Calculated properties

Experimentally, WTe2 (1T', 6-layer polytype) has a band gap of 0.06 eV (quantum spin Hall monolayer on bilayer graphene/6H-SiC, ARPES). When tungsten ditelluride (WTe2) in Pnma is calculated with rVV10, the computed VBM–CBM gap is 0.00 eV.
We ran HSE06 hybrid DFT on Al2InN3Zr6 in Cmcm and found that its computed VBM–CBM gap is 0.00 eV.
We ran HSE06 hybrid DFT on AuCs2P in Cmcm and found that its computed VBM–CBM gap is 1.40 eV.
When a film with its surfaces parallel to the (110) planes of Fe2GeMn (ca. 8 Å thick, outermost iron exchanged for ruthenium) is calculated with PBEsol+DMFT, the computed VBM–CBM gap is 0.00 eV.
We ran HSE06 hybrid DFT on a (110)-oriented surface of MoTa in I4/mmm (8.0 Å thick) and found that its computed VBM–CBM gap is 0.00 eV.
We ran HSE06 hybrid DFT on a (100) film of Cs2MoOF5 (about 10 Å thick ({110} on the underlying cubic axes), with Cl for the outermost F) and found that its computed VBM–CBM gap is 2.91 eV.
We ran HSE06 hybrid DFT on a (110)-oriented surface of Al5CuMn4 in P4/mmm (3.9 Å thick) and found that its computed VBM–CBM gap is 0.00 eV.
When a film with its surfaces parallel to the (001) planes of RhSb (ca. 10 Å thick, outermost antimony exchanged for arsenic) is calculated with HSE06 hybrid DFT, the computed VBM–CBM gap is 0.00 eV.
We ran DFT (PBEsol) on a (110)-oriented surface of Mo6NbTaTi in Fmm2 (8.6 Å thick) and found that its computed VBM–CBM gap is 0.00 eV.
When a (010)-oriented surface of Mo2Nb3Ru in Cmmm (6.7 Å thick) is calculated with HISS, the computed VBM–CBM gap is 0.00 eV.
When a (010)-oriented surface of FeNi5 in Cmmm (10.4 Å thick) is calculated with HSEsol, the computed VBM–CBM gap is 0.00 eV.
We ran HSE12s on Ag2GeS2Se in Cmc21 and found that its computed VBM–CBM gap is 1.65 eV.
We ran HSE06 hybrid DFT on Cu6NiZn in P4/mmm and found that its computed VBM–CBM gap is 0.00 eV.
When CdIn5Pd2 in Amm2 is calculated with AM05, the computed VBM–CBM gap is 0.00 eV.
When an atomically thin sheet of ordered Ge0.4Si0.6C in Imm2 (1L) is calculated with rVV10, the computed VBM–CBM gap is 0.00 eV.
We ran HSEsol+SOC on a (100)-oriented surface of HfOTi2 in Cmmm (9.2 Å thick) and found that its computed VBM–CBM gap is 0.00 eV.
We ran HSE06 hybrid DFT on a (100)-oriented surface of Al6P5Sb in C2 (11.8 Å thick) and found that its computed VBM–CBM gap is 1.52 eV.
We ran HSE06 hybrid DFT on the (010) surface of Sc2AgGa2 in C2/m (6.3 Å film) and found that its computed VBM–CBM gap is 0.00 eV.
When La3SrZn2 in P4/mmm is calculated with HSE06 hybrid DFT, the computed VBM–CBM gap is 0.00 eV.
We ran HSE12 on AlInMg6Sr in P4mm and found that its computed VBM–CBM gap is 0.00 eV.
When ordered LiTa1.75Nb1.25O8 in P1 is calculated with HSE06 hybrid DFT, the computed VBM–CBM gap is 4.88 eV.
Experimentally, bulk GaSb (zincblende, F-43m) has a band gap of 0.81 eV (4 K). When the (100) surface of GaSb in I-4m2 (5.5 Å film) is calculated with HSEsol, the computed VBM–CBM gap is 0.00 eV.
When ordered Cs0.5K0.5LiCdO2 in Cm is calculated with M06, the computed VBM–CBM gap is 3.32 eV.
When BCaIr in C2/m is calculated with HSE06 hybrid DFT, the computed VBM–CBM gap is 0.00 eV.